4H-germanium (0001) surface [P63/mmc, #194], hydrogen-terminated film, 6.6 Å thick by GGA-PBEsol -> ionization potential (IP) 4.6 eV
AlGa2As2Sb (11-20) surface [P3m1, #156], d_slab = 8.4 Å by HSE06 -> ionization potential (IP) 5.3 eV
Cd2I3Cl, 2D sheet by PBE0@PBE -> ionization potential (IP) 7.4 eV
beta-Sn3N4 [P63/m], (0001) surface, 8.6 Å film by r2SCAN+rVV10 -> ionization potential (IP) 5.9 eV [measured: Sn3N4 (Fd-3m): ionisation energy = 5.9 eV (film)]
AlIn2PAs2 (010) surface [Imm2, #44], d_slab = 12.5 Å by GGA-PBEsol -> ionization potential (IP) 5.0 eV
Zn2SeTe [Pmn21], (100) surface, 8.3 Å film by LDA -> ionization potential (IP) 5.8 eV
Zr4CAs4 [I4/mmm], (100) surface, 9.3 Å film by GGA-PBE -> ionization potential (IP) 4.4 eV
BiSb (bismuth antimonide) [R3m, #160], (11-20) facet, d_slab = 6.7 Å by LAK -> ionization potential (IP) 4.5 eV
AuRbS, (100)-cut slab, ca. 10 Å thick by MS2 -> ionization potential (IP) 4.3 eV
AlGa2As3 (11-20) surface [P3m1, #156], d_slab = 6.1 Å by SCAN -> ionization potential (IP) 5.4 eV
zinc-blende cadmium(II) telluride (110) surface [F-43m, #216], d_slab = 9.2 Å by GGA-PBEsol -> ionization potential (IP) 5.3 eV [measured: ionisation energy = 5.78 eV ((110) face)]
AgCl (silver monochloride), (001)-cut slab, about 11 Å thick, with lithium in place of the outermost silver by GGA-PBEsol -> ionization potential (IP) 5.2 eV
Ga3In3S2Se4 [Cm, #8], 2D sheet, 1-layer by PBEsol+D3(BJ) (remark: doubtful) -> ionization potential (IP) 5.8 eV
ZnHgCdTe3 (100) surface [Imm2, #44], d_slab = 9.0 Å by r²SCAN -> ionization potential (IP) 5.3 eV
GeBi2Te4 [R-3m, #166], 2D sheet, 2-layer by LDA -> ionization potential (IP) 4.9 eV
NbN (niobium(III) nitride) [I41md, #109], (110) facet, d_slab = 6.1 Å by GGA-PBEsol -> ionization potential (IP) 3.0 eV
SnPbO2 [P21/m, #11], 2D sheet, 2-layer by HSE06@PBE -> ionization potential (IP) 4.7 eV
baddeleyite-type titanium(IV) oxide (001) surface [P21/c, #14], d_slab = 7.5 Å by r²SCAN -> ionization potential (IP) 8.0 eV [measured: TiO2 (P42/mnm): ionisation energy = 7.57 eV (single crystal, (001) face, UPS work function plus XPS valence-band edge)]
Zn2CaP2 (11-20) surface [P-3m1, #164], d_slab = 4.0 Å by GGA-PBEsol -> ionization potential (IP) 4.6 eV [measured: Zn2CaP2 (P-3m1): ionisation energy = 5 eV (powder, photoelectron yield spectroscopy)]
Si2GeN4 (010) surface [P21/m, #11], d_slab = 4.4 Å by GGA-PBE -> ionization potential (IP) 5.8 eV
brucite MgH2O2 [P-3m1], sheet, 3 layers by PBE0@PBE -> ionization potential (IP) 6.2 eV
beta-gallium monoselenide [P63/mmc, #194], 2D sheet, 2-layer by LDA -> ionization potential (IP) 5.5 eV [measured: GaSe (phase not stated): ionisation energy = 5.4 eV]
Al2GaAs3 [I-4m2], (100) surface, 10.0 Å film by HSE06 -> ionization potential (IP) 5.7 eV
Ga4CdAs4S (11-20) surface [R3m, #160], d_slab = 6.0 Å by r²SCAN -> ionization potential (IP) 5.4 eV